crystal, space group, theory, remark, result, lab value
TiSn3O8, Immm, GW (G0W0 from r²SCAN), -, calculated smallest direct gap 4.17 eV; QP weight at the VBM 0.75; Z factor at the conduction band edge 0.77; calculated band-gap energy (incl. SOC) 4.17 eV; calculated minimum direct band gap with spin-orbit coupling 4.17 eV, -
MnK2F5, "C2/c, #15", HSE06 hybrid DFT, -, calculated smallest direct gap 4.06 eV, -
Rb2CuAuBr6, I4/mmm, HSE06 hybrid DFT, -, calculated smallest direct gap 0.77 eV; calculated band-gap energy (incl. SOC) 0.73 eV; calculated minimum direct band gap with spin-orbit coupling 0.80 eV, -
CdC7H2O6·3H2O, P1, HSE06 hybrid DFT, -, calculated smallest direct gap 4.47 eV; calculated band-gap energy (incl. SOC) 4.35 eV, -
urea (CH4ON2), P-421m, HSE06 hybrid DFT, -, calculated smallest direct gap 6.65 eV; calculated band-gap energy (incl. SOC) 6.65 eV, optical gap = 6.18 eV (optical data)
NaSnF5, C2/c, HSE06 hybrid DFT, -, calculated smallest direct gap 6.96 eV; calculated band-gap energy (incl. SOC) 6.97 eV; calculated minimum direct band gap with spin-orbit coupling 6.97 eV, -
tetragonal AgTmTe2, -, HSE06 hybrid DFT, 4f levels left out, calculated smallest direct gap 1.44 eV; calculated band-gap energy (incl. SOC) 1.34 eV; calculated minimum direct band gap with spin-orbit coupling 1.38 eV, -
K3Na3MgBr8, R-3m, HSE06 hybrid DFT, -, calculated smallest direct gap 5.43 eV; calculated band-gap energy (incl. SOC) 5.25 eV; calculated minimum direct band gap with spin-orbit coupling 5.25 eV, -
54R-ZnS, R3m, HSE06 hybrid DFT, -, calculated smallest direct gap 3.39 eV; calculated band-gap energy (incl. SOC) 3.37 eV, "ZnS (zincblende, F-43m): band gap = 3.66 eV (300 K); ZnS (β, F-43m): band gap = 3.54 eV (300 K)"
La2BaS4, "Cmcm, #63", HSE06 hybrid DFT, -, calculated smallest direct gap 2.53 eV; calculated band-gap energy (incl. SOC) 2.43 eV, -
In3KCl6, "P21/c, #14", HSE06 hybrid DFT, -, calculated smallest direct gap 3.64 eV; calculated band-gap energy (incl. SOC) 3.53 eV, -
RbPuTe2, R-3m, r²SCAN+rVV10, -, calculated smallest direct gap 0.64 eV; calculated band-gap energy (incl. SOC) 0.11 eV, -
GdScB2O6, "R-3, #148", HSE06 hybrid DFT, -, calculated smallest direct gap 6.43 eV, -
MnZnCa2O5, "Cmc21, #36", r²SCAN+U, -, calculated smallest direct gap 1.51 eV, -
ZnSe2O5, "C2/c, #15", HSE06 hybrid DFT, -, calculated smallest direct gap 4.61 eV; calculated band-gap energy (incl. SOC) 4.47 eV, -
TlCeZnTe3, Cmcm, r²SCAN+rVV10, -, calculated smallest direct gap 1.01 eV; calculated band-gap energy (incl. SOC) 0.93 eV, -
Pb2SeBr2, "R-3m, #166", HSE06 hybrid DFT, -, calculated smallest direct gap 2.00 eV; calculated band-gap energy (incl. SOC) 1.45 eV; calculated minimum direct band gap with spin-orbit coupling 1.45 eV, -
LiAgAl2Te4, I-4, HSE06 hybrid DFT, -, calculated smallest direct gap 2.79 eV; calculated band-gap energy (incl. SOC) 2.55 eV; calculated minimum direct band gap with spin-orbit coupling 2.55 eV, -
PtS2, "Fd-3m, #227", HSE06 hybrid DFT, -, calculated smallest direct gap 2.20 eV; calculated band-gap energy (incl. SOC) 2.09 eV; calculated minimum direct band gap with spin-orbit coupling 2.23 eV, PtS2 (P-3m1): band gap = 0.95 eV (layer-type structure)
ZnZrO3, R-3c, GW (G0W0 from r²SCAN), -, calculated smallest direct gap 5.77 eV; QP weight at the VBM 0.77; Z factor at the conduction band edge 0.83; calculated band-gap energy (incl. SOC) 5.70 eV; calculated minimum direct band gap with spin-orbit coupling 5.77 eV, -
Cu2(OH)3Cl, P21/m, HSE06 hybrid DFT, -, calculated smallest direct gap 3.79 eV, -
ordered InSb0.5As0.5, "P-4m2, #115", HSE06 hybrid DFT, -, calculated smallest direct gap 0.14 eV; calculated band-gap energy (incl. SOC) 0.00 eV, "InSb0.5As0.5 (alloy, zinc blende, F-43m): band gap = 0.11 eV (film, 5 K, magneto-infrared transmission)"
AmFrCl3, "I4/mcm, #140", HSE06 hybrid DFT, -, calculated smallest direct gap 1.93 eV, -
Ir4RaS8, "C2/m, #12", HSE06 hybrid DFT, -, calculated smallest direct gap 1.63 eV; calculated band-gap energy (incl. SOC) 1.44 eV; calculated minimum direct band gap with spin-orbit coupling 1.55 eV, -